Simulation summary

[DFT-LDA] VNbC₂ (P4/mmm): average volume per atom = 9.9 Å^3/atom
[r2SCAN meta-GGA] PbTiS3 (Pm-3m), at 3 GPa: average volume per atom = 20.9 Å^3/atom
[SevenNet-l3i5+D3(BJ) (machine-learned potential)] paraelectric LiNbO3 (R-3c): average volume per atom = 10.9 Å^3/atom; vs measured: volume 10.29 Å³/atom (diffraction)
[GFN1-xTB (tight binding)] Nb₂WMoS₈ (P6̄m2), under uniaxial strain of +1% in the [112̄0] direction (remark: doubtful: it relaxed to a cell whose proportions differ from the given one's by over 8%): average volume per atom = 17.0 Å^3/atom
[MACE-MPA-0 (machine-learned potential)] Au₂BiAlO₄ (P3̄m1): average volume per atom = 14.6 Å^3/atom
[PET-OMat-S (machine-learned potential)] A15 Ti₃Ir: average volume per atom = 15.8 Å^3/atom; vs measured: volume 15.71 Å³/atom (diffraction)
[PET-OMAD-S+D3(BJ) (machine-learned potential)] ScAlO₃ (R32): average volume per atom = 9.9 Å^3/atom; vs measured: ScAlO3 (Pnma): volume 9.30 Å³/atom (283 K, diffraction)
[DFT-LDA] CdZnO2 (P-4m2): average volume per atom = 13.4 Å^3/atom
[SevenNet-0 (machine-learned potential)] Sn₂ZrTiO₆ (I4mm): average volume per atom = 14.4 Å^3/atom
[PET-OMat-S+D3(BJ) (machine-learned potential)] Sr₃Hf₂SnO₉ (P4/mmm), under an applied pressure of 5 GPa: average volume per atom = 13.5 Å^3/atom
[Stillinger-Weber (force field)] Hg₂SSe (P3m1), biaxially strained by -2% in the (0001) plane: average volume per atom = 26.0 Å^3/atom
[DFT (PBE)] Ta₂MoSi₆ (C222): average volume per atom = 14.3 Å^3/atom
[DFT (PBEsol)] AlBN2 (R3m), +1% uniaxial strain along [0001]: average volume per atom = 8.3 Å^3/atom
[r2SCAN meta-GGA] Ru₃Rh (Pm3̄m): average volume per atom = 13.6 Å^3/atom
[SevenNet-0 (machine-learned potential)] HgPbSTe (P4/mmm), under an applied pressure of 1.5 GPa: average volume per atom = 28.3 Å^3/atom
[r2SCAN meta-GGA] CoZrP₂ (P4/nmm), under uniaxial strain of +3% in the [001] direction: average volume per atom = 14.5 Å^3/atom